When a (010)-oriented monoclinic InGa₃P₂As₂ surface (No. 8) (6.0-Å-thick slab) is calculated with SevenNet-l3i5 (machine-learned potential), the surface energy per unit area is 0.6 J m⁻².
In experiments on CdAl2O4 (Fd-3m), the formation enthalpy is -1917 kJ/mol, or -2.838 eV/atom (298 K, Kubaschewski's thermochemical tables). When spinel CdAl2O4 (Fd-3m) is calculated with SCAN (remark: doubtful: it includes the strain energy of another functional's geometry), the ΔHf is -2.8 eV per atom.
When monoclinic Sc₄Ga₃AlN₈ (No. 8) is calculated with r2SCAN+rVV10 (remark: doubtful: it includes the strain energy of another functional's geometry), the ΔHf is -1.4 eV per atom.
When rhombohedral Li₂TaNbO₆ (No. 146) is calculated with r2SCAN, the direction-averaged hole mass mh (harmonic mean) is 1.995 m₀.